{"compound": "Ba3InS4Cl", "space_group": "I4/mcm", "method": "r2SCAN+rVV10", "volume [Å³ per atom]": 27.9, "measured": "volume = 27.93 Å³/atom (296 K, diffraction)"}
{"compound": "scheelite strontium tungstate", "space_group": "I4_1/a", "method": "PBE0", "static dielectric constant": 8.8, "measured": "static permittivity = 7.9 (ceramic, microwave frequency)"}
{"compound": "Co2TiSi", "space_group": "Fm-3m", "method": "DFT (PBE)", "volume [Å³ per atom]": 11.9}
{"compound": "marcasite-type FeSe2", "space_group": "Pnnm", "method": "optB88-vdW", "magnetic moment [μB per atom]": 0.00}
{"compound": "sulvanite copper niobium selenide", "space_group": "P-43m", "method": "PBE+D3", "formation energy [eV per atom]": -0.42}
{"compound": "delafossite CoPdO2", "space_group": "R-3m", "method": "vdW-DF3-opt2", "bulk modulus [GPa]": 218, "measured": "bulk modulus = 224 GPa (3-layer polytype, powder, high-pressure XRD to 10 GPa)"}
{"compound": "rock salt lithium fluoride", "method": "revPBE+D3", "isotropic shear modulus [GPa]": 55.9, "isotropic Young's modulus [GPa]": 133, "isotropic Poisson's ratio": 0.192, "elastic constant C11 [GPa]": 133, "elastic constant C12 [GPa]": 41.3, "elastic constant C13 [GPa]": 41.3, "measured": "shear modulus = 48.46 GPa (rock salt, 297 K, adiabatic, Hill average from single-crystal constants, resonance), Young's modulus = 116 GPa (cubic, polycrystal, 293 K, isotropic average from single-crystal data), Poisson's ratio = 0.225, C11 = 108.6 GPa (300 K, ultrasonic pulse-echo), C12 = 42.6 GPa (single crystal, 293 K, ultrasonic)"}
{"compound": "Cs2NaBiCl6", "space_group": "Fm-3m", "method": "r2SCAN0", "calculated band gap [eV]": 5.68, "measured": "optical gap = 3.1 eV (powder, diffuse reflectance)"}
{"compound": "A15 V3Sn", "method": "DFT (PBE)", "lattice constant a [Å]": 4.962, "measured": "a = 4.96 Å (beta-W type, polycrystal, X-ray diffraction)"}
{"compound": "chalcopyrite copper indium diselenide", "method": "LAK", "bulk modulus [GPa]": 56, "measured": "bulk modulus = 72 GPa (X-ray diffraction in a diamond anvil cell)"}
{"compound": "rock salt ytterbium monoselenide", "space_group": "Fm-3m", "method": "r2SCAN+D4", "formation energy [eV per atom]": -2.29, "measured": "formation enthalpy = -443.9 kJ/mol (298 K, mean of second and third law, EuSe thermal functions used, Knudsen weight loss)"}
{"compound": "cobalt chromite spinel", "method": "rVV10", "volume [Å³ per atom]": 10.5, "measured": "volume = 10.34 Å³/atom (diffraction)"}